CoTi [Pm$\bar{3}$m, cubic], -3.6% uniaxial deformation along [111], cell otherwise fixed
functional: r2SCAN
density of states within about 0.2 eV of the Fermi energy: 0.600 states/eV per atom
average v$_F$: 4.396 10⁵ m/s
electron spin polarization in an energy window around E$_F$: 68.89 %

La$_2$O$_6$PtZn [R$\bar{3}$, rhombohedral]
functional: GW (G0W0@PBE)
calculated E$_g$: 3.18 eV

MgZnSe2 [P-6m2]
functional: r2SCAN
cell volume per atom: 23.5 Å^3/atom

Ga4In3N7 [R3m]
functional: HSE06
mass per unit volume: 6.535 g/cm^3
mean nearest-neighbour distance: 1.990 angstrom
a: 3.324 angstrom
unit-cell edge length c: 57.47 angstrom
mean first-shell distance ⟨R⟩ for the In site: 2.096 angstrom

B1 InP, at p = 1 GPa
functional: MACE-MPA-0 (machine-learned potential)
cell volume per atom: 20.8 Å^3/atom
experiment: InP (F-43m) at ambient pressure: volume = 25.27 Å³/atom (diffraction)

Fe$_3$O$_5$Sr$_2$ [Cmmm, orthorhombic]
functional: LDA
magnetic moment: 0.98 μB per atom

C$_6$Si$_5$Sn [R3, rhombohedral], -3% [0001] uniaxial strain
functional: PET-OMAD-S (machine-learned potential)
strain energy E$_s$: 14.72 meV per atom
σ$_{uniaxial}$ (tensile > 0): -14.20 GPa

orthorhombic CuGeO$_3$
functional: r2SCAN+D3(BJ)
maximum first-shell bond length around copper: 1.937 angstrom